Simulation summary

When hcp Ti (+4.5% [11-20] uniaxial strain) is calculated with PBEsol, the unit cell dimension c is 4.509 angstrom, the mass per unit volume is 4.736 g/cm^3, the nearest-neighbor distance averaged over all atoms is 2.805 angstrom, the minimum first-shell distance around Ti is 2.805 angstrom, the first-shell Ti bond distance (max.) is 3.027 angstrom and the mean ε_trans is -1.739 %. Measurements on unstrained Ti (hcp (A3), P63/mmc) find a = 2.95, c = 4.7 Å. Measurements on unstrained Ti (hex, P63/mmc) find a density of 4.51 g/cm³. We ran PBEsol on double perovskite La2CrFeO6 (R-3, rhombohedral) (-1.5% [1-100] uniaxial strain) and found that its unit cell dimension c is 13.36 angstrom, its mass per unit volume is 6.899 g/cm^3, its nearest-neighbor distance averaged over all atoms is 2.028 angstrom, its minimum first-shell distance around Cr is 1.931 angstrom, its first-shell Cr bond distance (max.) is 1.939 angstrom and its mean ε_trans is 0.759 %. When AgCu2AuSn2 (I4mm, tetragonal) (under biaxial strain of +2% in the (100) plane) is calculated with PBE, the unit cell dimension c is 13.08 angstrom, the mass per unit volume is 9.660 g/cm^3, the nearest-neighbor distance averaged over all atoms is 2.739 angstrom, the minimum first-shell distance around Cu is 2.669 angstrom, the first-shell Cu bond distance (max.) is 2.968 angstrom and the strain component in the direction normal to (100) is -2.440 %. We ran PBE on HfZr4O10 (I4/m) (+1.5% biaxial strain in the (100) plane) and found that its unit cell dimension c is 5.189 angstrom, its mass per unit volume is 6.857 g/cm^3, its nearest-neighbor distance averaged over all atoms is 2.212 angstrom, its minimum first-shell distance around O is 2.207 angstrom, its first-shell O bond distance (max.) is 2.248 angstrom and its strain component in the direction normal to (100) is -0.992 %. When NaBiS2 (R-3m) (+3% uniaxial strain along [11-20]) is calculated with PBEsol, the unit cell dimension c is 19.98 angstrom, the mass per unit volume is 5.172 g/cm^3, the nearest-neighbor distance averaged over all atoms is 2.837 angstrom, the minimum first-shell distance around S is 2.818 angstrom, the first-shell S bond distance (max.) is 2.936 angstrom and the mean ε_trans is -0.843 %. When Os (P6_3/mmc, hexagonal) (+2% [11-20] uniaxial strain) is calculated with PBEsol, the unit cell dimension c is 4.293 angstrom, the mass per unit volume is 22.48 g/cm^3, the nearest-neighbor distance averaged over all atoms is 2.664 angstrom, the minimum first-shell distance around Os is 2.664 angstrom, the first-shell Os bond distance (max.) is 2.784 angstrom and the mean ε_trans is -0.468 %. Experimentally, unstrained Os (hcp, P63/mmc) has a density of 22.7 g/cm³ (293 K). Experimentally, unstrained Os (hexagonal, P63/mmc) has a = 2.74, c = 4.33 Å. When ordered Ge1.5Si1.5N4 (P-6, hexagonal) (-3% [11-20] uniaxial strain) is calculated with PBEsol, the unit cell dimension c is 3.006 angstrom, the mass per unit volume is 4.379 g/cm^3, the nearest-neighbor distance averaged over all atoms is 1.758 angstrom, the minimum first-shell distance around N is 1.722 angstrom, the first-shell N bond distance (max.) is 1.853 angstrom and the mean ε_trans is 0.866 %. We ran PBE on Ag3CuNi2Sn2 (P-4m2, tetragonal) (-0.8% [100] uniaxial strain) and found that its unit cell dimension c is 6.996 angstrom, its mass per unit volume is 9.469 g/cm^3, its nearest-neighbor distance averaged over all atoms is 2.745 angstrom, its minimum first-shell distance around Sn is 2.714 angstrom, its first-shell Sn bond distance (max.) is 3.324 angstrom and its mean ε_trans is 0.360 %. When HfW2MoN4 (P-3m1, trigonal) (under biaxial strain of -1.5% in the (10-10) plane) is calculated with r2SCAN, the unit cell dimension c is 11.42 angstrom, the mass per unit volume is 14.12 g/cm^3, the nearest-neighbor distance averaged over all atoms is 2.182 angstrom, the minimum first-shell distance around Hf is 2.238 angstrom, the first-shell Hf bond distance (max.) is 2.245 angstrom and the strain component in the direction normal to (10-10) is 1.240 %. We ran PBEsol on VNbCP (P-6m2, hexagonal) (under biaxial strain of -1.6% in the (10-10) plane) and found that its unit cell dimension c is 10.97 angstrom, its mass per unit volume is 6.552 g/cm^3, its nearest-neighbor distance averaged over all atoms is 2.187 angstrom, its minimum first-shell distance around C is 2.056 angstrom, its first-shell C bond distance (max.) is 2.203 angstrom and its strain component in the direction normal to (10-10) is 1.317 %. When SrAuBi (P6_3/mmc, hexagonal) (under biaxial strain of -0.5% in the (10-10) plane) is calculated with PBE, the unit cell dimension c is 8.854 angstrom, the mass per unit volume is 8.926 g/cm^3, the nearest-neighbor distance averaged over all atoms is 3.076 angstrom, the minimum first-shell distance around Bi is 2.824 angstrom, the first-shell Bi bond distance (max.) is 2.828 angstrom and the strain component in the direction normal to (10-10) is 0.345 %. Measurements on unstrained SrAuBi (P63/mmc) find a = 4.792, c = 8.674 Å (295 K, X-ray diffraction). We ran r2SCAN on LaThRu6B4 (P6/mmm) (-3% biaxial strain in the (10-10) plane) and found that its unit cell dimension c is 5.926 angstrom, its mass per unit volume is 10.81 g/cm^3, its nearest-neighbor distance averaged over all atoms is 2.307 angstrom, its minimum first-shell distance around Ru is 2.173 angstrom, its first-shell Ru bond distance (max.) is 2.189 angstrom and its strain component in the direction normal to (10-10) is 2.667 %.